DFT results

| crystal | space group | case | theory | remark | electron affinity (EA) [eV] | experiment |
|---|---|---|---|---|---|---|
| SiO₂ | Cc, #9 | (010) facet, slab thickness = 4.4 Å | PBEsol | - | 2.87 | SiO2 (phase not stated): electron affinity = 0.9 eV |
| ZrTiSeS5 | - | sheet | LDA | doubtful | 5.41 | - |
| ordered Si₀.₅Ge₀.₅ | Imm2, #44 | (110) facet, H-terminated 3.4 Å slab | PBE | - | 3.13 | - |
| rhombohedral GeTe | - | (11-20) facet, slab thickness = 4.2 Å | PBEsol | - | 4.09 | GeTe (R3m): electron affinity = 4.2 eV (2e+20 carriers per cm³, from Al-Al2O3-GeTe junction, tunnelling) |
| Bi2SbAsSeTe5 | Pm | sheet, 2 layers | PBE+D3(BJ) | doubtful | 4.51 | - |
| CuTe₂I | P2₁/c, #14 | (110) facet, slab thickness = 8.0 Å | PBEsol | - | 5.03 | - |
| Al₂CS | R3m, #160 | (11-20) facet, slab thickness = 3.4 Å | PBEsol | - | 3.05 | - |
| wurtzite BN | - | (10-10) facet, slab thickness = 8.8 Å | optB88-vdW | - | 2.76 | BN (cubic, F-43m): electron affinity = -0.3 eV |
| sellaite (MgF₂) | - | (100) facet, slab thickness = 9.3 Å | HSE06@PBE | - | 2.62 | - |
| SnSeS | - | thin (110)-oriented layer, around 8 Å thick, {100} surface in the parent cubic setting, substitutional O on the outermost S sites | HSE06@PBE | - | 5.01 | - |
| beta-InSe | P63/mmc | sheet, 1 layer | PBE+D3(BJ) | - | 4.33 | InSe (layered, R3m): electron affinity = 4.45 eV (few layers) |
| zinc-blende CdSe | F-43m | (110) surface, 12.9 Å film | PBE+D4 | - | 4.45 | CdSe (wurtzite, P63mc): electron affinity = 4.95 eV (300 K) |
| A-type Sc₂O₃ | - | (0001) facet, slab thickness = 16.6 Å | HSE06 | - | 2.49 | - |
| ordered In₀.₅Ga₀.₅Te₀.₅Se₀.₅ | - | two-dimensional crystal | LDA | doubtful | 4.53 | - |
| ordered In₀.₅Ga₀.₅N | - | thin (11-20)-oriented layer, thickness ≈ 8 Å, indices referred to the ordered cell | LDA | - | 4.90 | - |
| InSbSeTe₂ | R3m, #160 | two-dimensional crystal, 3 monolayers | HSE06 | doubtful | 4.82 | - |
| tin platinum sulfide SnPt₂S₆ | P-31m, #162 | two-dimensional crystal, 2 monolayers | rVV10 | - | 4.74 | - |
| ordered Na₀.₅Li₀.₅Cl | P4/mmm, #123 | (110) facet, slab thickness = 13.4 Å | HSE06 | - | 1.10 | - |
| SnHfS3 | Pnma | (010) surface, 5.5 Å film | PBEsol | - | 4.14 | - |
| NaC | I41/acd | (110) surface, 9.5 Å film | AM05 | - | 1.15 | - |
| tin silicide SnSi₂ | Imm2, #44 | (010) facet, H-terminated 18.4 Å slab | r²SCAN | - | 3.88 | - |
| delafossite LaCuO2 | R-3m | (11-20) surface, 9.6 Å film | HSE06 | - | 1.25 | - |
| hexagonal diamond Sn | P63/mmc | (0001) surface, 7.6 Å film, hydrogen-capped | r²SCAN | - | 4.35 | - |
| zincblende ZnTe | - | (110) facet, slab thickness = 6.4 Å | PBEsol | - | 3.77 | ZnTe (zincblende, F-43m): electron affinity = 3.53 eV |